Simulation summary

formula; symmetry; case; functional; remark; result; observed
zirconium nitride ZrN; P6₃/mmc; +3% biaxial strain in the (0001) plane; PET-OMAD-S (machine-learned potential); -; "elastic strain energy 32.33 meV atom⁻¹; average in-plane stress (tensile positive) 14.32 GPa"; -
Sr₂Zn₃As₂O₂; I4/mmm; -; SevenNet-0 (machine-learned potential); -; enthalpy of formation -1.31 eV atom⁻¹; -
scandium copper gallium oxide ScCu₂GaO₄; C2/m; -; GGA-PBE; doubtful: it includes the strain energy of another functional's geometry; enthalpy of formation -1.77 eV atom⁻¹; -
aluminum selenide Al₂Se₃; R3; -; GLLB-SC; -; m_e* 0.22 mₑ; -
ScAl3O6; R-3; -; GGA-PBEsol; doubtful; orientationally averaged effective hole mass (harmonic average) 1.352 mₑ; -
indium gallium aluminum nitride InGaAlN₃; P3m1; -2.25% biaxial strain in the (0001) plane, other dimensions held; GGA-PBE; -; calculated band gap E_g 0.77 eV; -
Al₂Ga₂SiO₈; C2/m; -; DFT-LDA; -; m_e* 0.38 mₑ; -
Na2SbNbO6; R-3; -; SevenNet-l3i5+D3(BJ) (machine-learned potential); -; lowest Γ-point phonon frequency excluding acoustic modes (imaginary reported as negative) 74.63 cm-1; -
CdHgSeTe; P3m1; -1.5% uniaxial strain along [0001]; PET-OMAD-S (machine-learned potential); -; lowest Γ-point phonon frequency excluding acoustic modes (imaginary reported as negative) 18.01 cm-1; -
RuAg intermetallic; P6̄m2; -; GGA-PBE; -; spin polarization near E_F 7.25 %; -
V₃CB₂; Amm2; -; r2SCAN meta-GGA; -; "mass per unit volume 5.292 g cm⁻³; mean NN distance 1.873 Å; unit cell dimension a 6.171 Å; b-axis length 7.335 Å; lattice parameter c 5.170 Å; mean radius of the first coordination shell around the vanadium site 2.194 Å"; -
Ge₂Si; I4/mmm; -; GGA-PBEsol; -; enthalpy of formation 0.36 eV atom⁻¹; -
copper manganese oxide CuMnO₂; P1̄; -; mBJ; -; largest local magnetic moment (spin contribution) 3.558 Bohr magnetons; ordered moment = 3.03 μB (triclinic low-temperature crednerite (C-1 setting), for Mn, 4 K, neutron powder diffraction)
TiSiC2; P3m1; -2.4% uniaxial strain along [1-100]; GGA-PBE; -; avg. transverse strain ε_T 0.609 %; -
WMo3N4; Imm2; -; GGA-PBE; -; DOS near E_F (about ±0.2 eV) 0.522 states/eV per atom; -
tungsten platinum selenide WPtSe₄; P2/m; -; rVV10; -; DOS near E_F (about ±0.2 eV) 0.557 states/eV per atom; -
MgAlCH; P4/mmm; -0.75% uniaxial strain along [110]; SevenNet-0 (machine-learned potential); doubtful: it relaxed to a cell whose proportions differ from the given one's by over 8%; lowest Γ-point phonon frequency excluding acoustic modes (imaginary reported as negative) 181.7 cm-1; -
Cd₃Se₂Te; Cmc2₁; +2% biaxial strain in the (010) plane, other dimensions held; SevenNet-l3i5+D3(BJ) (machine-learned potential); -; "elastic strain energy 7.206 meV atom⁻¹; average in-plane stress (tensile positive) 1.806 GPa"; -
ordered AlSb₀.₅As₀.₅; R3m; -1.6% biaxial strain in the (0001) plane; PET-OMat-S (machine-learned potential); -; "elastic strain energy 5.241 meV atom⁻¹; average in-plane stress (tensile positive) -2.010 GPa"; -
PtO2; -; sheet, +0.8% biaxial strain in its plane; HSE06@PBE; -; electron affinity 4.85 eV; -
Ru4RhCo3; Pmm2; -2% biaxial strain in the (001) plane; GGA-PBEsol; doubtful; elastic strain energy 18.71 meV atom⁻¹; -
B2 CuZr; -; +2% biaxial strain in the (111) plane, other dimensions held; GGA-PBE; -; "DOS near E_F (about ±0.2 eV) 1.465 states/eV per atom; average Fermi velocity 2.763 10⁵ m/s; elastic strain energy 10.89 meV atom⁻¹; average in-plane stress (tensile positive) 4.808 GPa"; -
hafnium oxide HfO₂; P3̄m1; -; HSE06 hybrid DFT; -; calculated minimum direct band gap 6.551 eV; HfO2 (phase not stated): smallest direct gap = 5.9 eV
InAl4PN6; P3m1; -; PET-OMat-S (machine-learned potential); -; enthalpy of formation -0.73 eV atom⁻¹; -